Computed values

We ran r2SCAN on the (20-21) hexagonal Tc2MoC2 surface [P6_3/mmc] and found that its E_surf is 3.26 J/m2.

We ran a learned potential, on a structure that the potential relaxed and DFT didn't on orthorhombic La3BC2Te2 [Pnma] and found that its MLIP-relaxed volume (no DFT relaxation) is 23.77 Å3/atom, its MLIP formation energy (MLIP-relaxed structure, no DFT relaxation) is -0.953 eV atom⁻¹ and its ML-potential decomposition energy (negative if stable, structure relaxed by the potential and not by DFT) is 182 meV/atom.

When nickeline (NiAs) is calculated with r2SCAN, the bulk modulus B is 149 GPa.

When monoclinic Ga3InMg4Sb4Se4 [Pm] is calculated with r²SCAN+rVV10, the modulus of elasticity in shear is 22 GPa and the Young's modulus is 58 GPa.

We ran r²SCAN+rVV10 on triclinic BiCdSb [P1] and found that its magnetization M is 0.00 μB/atom.

We ran r²SCAN, from the Fermi surface on orthorhombic MoTa [Cmmm] and found that its mean free-carrier plasma frequency ω_pl is 6.63 eV.

When monoclinic NbTaSi4P8 [Pm] is calculated with r²SCAN+D4, the magnetization M is 0.00 μB/atom.

We ran r²SCAN+U on CuHgO2 [P21/c] and found that its atomic volume is 13.0 Å3/atom.

We ran r²SCAN+U on rhombohedral PdFe2MgO6 [R3] and found that its modulus of elasticity in shear is 90 GPa and its Young's modulus is 234 GPa.

We ran r²SCAN, for the best-conducting or the mean polarisation on orthorhombic Mo2C8O2NCl4 [Amm2] (wavelength: 633, thickness: 10) and found that its lowest plasmon energy ħω_p (highest-conductivity or averaged polarization) is 2.46 eV.

When Be3SiAs2Se2 [P-4m2] is calculated with r2SCAN, the atomic volume is 18.1 Å3/atom.

We ran r²SCAN+rVV10 on monoclinic BiO2 [C2/c] and found that its modulus of elasticity in shear is 52 GPa and its Young's modulus is 132 GPa.

We ran r²SCAN+rVV10 on rhombohedral ThSrAs2 [R-3m] and found that its ρ is 6.65 g/cc, its energy above the lowest-energy combination of other phases is -89 meV/atom and its atomization energy per atom is 5.20 eV atom⁻¹.

We ran Boltzmann equation in r²SCAN+D4 on orthorhombic SiS [Cmc2_1] and found that its r2SCAN BTE coherent share of κ_lat at 300 K is 1.14 %, its BTE-calculated mean phonon thermal conductivity κ_ph at 300 K using the r²SCAN functional is 10.43 W m⁻¹ K⁻¹, its mean relative phonon linewidth at 300 K (dispersion-corrected r2SCAN) is 2.9 %, its smallest principal value of the lattice thermal conductivity tensor at 300 K from the Boltzmann transport equation with r²SCAN is 0.98 W m⁻¹ K⁻¹ and its r2SCAN+rVV10 anisotropy ratio (max/min) of the lattice thermal conductivity at 300 K is 16.6.

When the (010) monoclinic Al2PtRu surface [P2_1] is calculated with r2SCAN, the E_surf is 1.98 J/m2.

We ran r2SCAN on Ca3Sb2 [Pnma] and found that its modulus of elasticity in shear is 24 GPa and its Young's modulus is 60 GPa.

When ZrSn3O8 [P2/m] is calculated with r²SCAN, Reuss's bound at 300 K, the bulk modulus in the Reuss approximation at T = 300 K from the r2SCAN meta-GGA is 198.2 GPa.

When hexagonal Pb3Sr2Si3O11 [P-6] is calculated with r2SCAN, the magnetization M is 0.00 μB/atom.

We ran r²SCAN, for the best-conducting or the mean polarisation on trigonal HfSc2N3 [P-3m1] and found that its lowest plasmon energy ħω_p (highest-conductivity or averaged polarization) is 2.09 eV.

Experiment gives MgS (Fm-3m) a formation enthalpy of -345 kJ/mol (298 K, thermochemical tables). When hexagonal MgS [P6_3mc] is calculated with r2SCAN, the heat of formation is -1.65 eV atom⁻¹.

When triclinic BNSO3F4 [P-1] is calculated with a learned potential, harmonic, on a structure that the potential relaxed and DFT didn't, the MLIP-predicted lowest ω_opt(Γ) (< 0 if imaginary) is 24 cm^-1, the ω_max(Γ) (MLIP, no LO-TO splitting) is 2400 cm^-1, the lowest cell-doubling zone-boundary phonon frequency (MLIP, imaginary modes shown as negative) is 7 cm^-1, the largest imaginary phonon frequency from a machine-learning potential (given as negative, 0 if none) is 0 cm^-1, the MLIP maximum phonon frequency is 2402 cm^-1 and the average vibrational frequency calculated with a machine-learned force field is 458 cm^-1.

When rhombohedral AgSbTe2 [R3m] (temperature: 300) is calculated with Boltzmann equation in r²SCAN+rVV10, the mean relative phonon linewidth at 300 K (dispersion-corrected r2SCAN) is 11.7 %.

When Bi3SbAs2 [Cm] is calculated with r2SCAN, the ρ is 8.19 g/cc, the energy above the lowest-energy combination of other phases is 12 meV/atom, the atomization energy per atom is 2.53 eV atom⁻¹ and the density of states at the Fermi level is 0.017 per eV per atom.

When the (0001) rhombohedral Zn14Cu3Y2 surface [R-3m] (another termination) is calculated with r2SCAN, the E_surf is 1.39 J/m2.

When the (110) surface of Ta2ZnGa5 [P-4m2] is calculated with r2SCAN, the workfunction is 4.27 eV.

When KAu8Ga14 [P-3m1] is calculated with r2SCAN, the magnetization M is 0.00 μB/atom.

When Ta3O6N [Cm] (gap: HSE06, wavelength: 193, period: 100, width: 30, height: 150) is calculated with an index that was given by hand (remark: with an index that was given by hand), the polarization contrast ratio of the wire grid at a wavelength of 193 nm is 62.9 dB, the transmittance of the wire-grid polarizer at 193 nm is 28 %, the film n at 193 nm is 2.21 and the extinction coefficient k of the film at 193 nm is 1.18.

We ran r²SCAN+U on Pt2TiO6 [P42/mnm] (temperature: 300) and found that its c-axis lattice thermal conductivity at 300 K from the Boltzmann transport equation with r2SCAN+U is 36.61 W m⁻¹ K⁻¹.

When trigonal Ag2GeCl6 [P-31m] is calculated with r²SCAN+rVV10, the heat of formation is -0.81 eV atom⁻¹.

We ran Meep, on r²SCAN+rVV10 with the gap of HSE06 on Hg2In4O2SeS4Cl2 [Pm] and found that its polarization contrast ratio of the wire grid at a wavelength of 193 nm is 41.6 dB and its transmittance of the wire-grid polarizer at 193 nm is 27 %.

When triclinic Sr2RuC18H18Br2Cl4 [P-1] is calculated with r²SCAN+rVV10, the bulk modulus B is 44 GPa.

We ran r2SCAN on the (01-18) rhombohedral ScYNa2S4 surface [R-3m] and found that its E_vac − E_VBM is 5.40 eV.